First-principles data

Measurements on unstrained F2Mg (P42/mnm) find a band gap of 12.2 eV. r²SCAN gives rutile-type F$_{2}$Mg ((001) in-plane biaxial strain of +1.6%, no out-of-plane cell relaxation) a calculated minimum vertical band gap of 7.604 eV.
GW (G₀W₀@LDA) predicts that Cd$_{3}$S$_{2}$Se (space group #156) has a calculated minimum vertical band gap of 1.217 eV.
Experiment gives unstrained BaO3Zr (cubic perovskite, Pm-3m) a smallest direct gap of 4.89 eV (UV-visible transmittance). HSE06@PBE predicts that cubic perovskite BaO$_{3}$Zr (in the unit cell of SrZrO$_{3}$) has a calculated minimum vertical band gap of 5.341 eV.
r²SCAN gives O$_{2}$PbSTi (space group #123) a calculated minimum vertical band gap of 0.406 eV.
r²SCAN gives Y$_{2}$InGaO$_{6}$ (yttrium indium gallium oxide) (space group #187) a calculated minimum vertical band gap of 2.979 eV.
PBE gives ordered Ge$_{0.2}$Si$_{0.8}$ (space group #166) ((0001)-plane biaxial strain: -1%) a calculated minimum vertical band gap of 1.330 eV.
HSE06@PBE predicts that Pb$_{2}$HfZrO$_{6}$ (lead hafnium zirconium oxide) (space group #160) (pressurized to 6 GPa) has a calculated minimum vertical band gap of 3.992 eV.
PBE predicts that Ba$_{2}$FeI$_{6}$ (barium iron iodide) (space group #225) has a calculated minimum vertical band gap of 0.748 eV.